Ca12Be17O29 (F-43m): calculated and measured properties

### Volume
| source | value | notes |
|---|---|---|
| r²SCAN | 11.75 Å³/atom | calculated |
| measured | 11.89 Å³/atom | diffraction |